DFT results

1. TiNbN (space group P3m1): PET-OMat-S (machine-learned potential) mean atomic volume 13.2 Å3/atom
2. zirconium silicon selenide (space group P4/nmm): LDA mean atomic volume 17.6 Å3/atom [measured: volume 18.30 Å³/atom (diffraction)]
3. YTlS$_{2}$ (space group R-3m): PBEsol elastic constant C$_{33}$ 90.38 GPa, elastic constant C$_{44}$ 31.15 GPa, Poisson's ratio from the Hill-averaged bulk and shear moduli 0.260, longitudinal sound speed in the polycrystalline material 3.913 km/s, transverse elastic wave velocity in the polycrystal 2.228 km/s, Debye temperature from elastic wave velocities 252.0 K
4. B3 beryllium sulfide, uniaxial strain ∥ [111]: +3%: PET-OMAD-S (machine-learned potential) mean atomic volume 14.5 Å3/atom
5. YGaN$_{2}$ (space group P3m1): SevenNet-l3i5 (machine-learned potential) (remark: without LO-TO splitting) highest phonon wavenumber at q = 0 (without LO–TO splitting) 596 cm^-1
6. B1 sodium bromide, uniaxial strain ∥ [001]: -1%: GW (G₀W₀@LDA) calculated band gap 6.56 eV [measured: unstrained NaBr (NaCl structure, Fm-3m): band gap 7.5 eV (approximate value)]
7. CdZnTe$_{2}$ (space group R3m): PBE+D3 electron band mass 0.08 mₑ
8. AlBN$_{2}$ (space group P-4m2), -2% (110) biaxial strain: PBEsol mean atomic volume 7.9 Å3/atom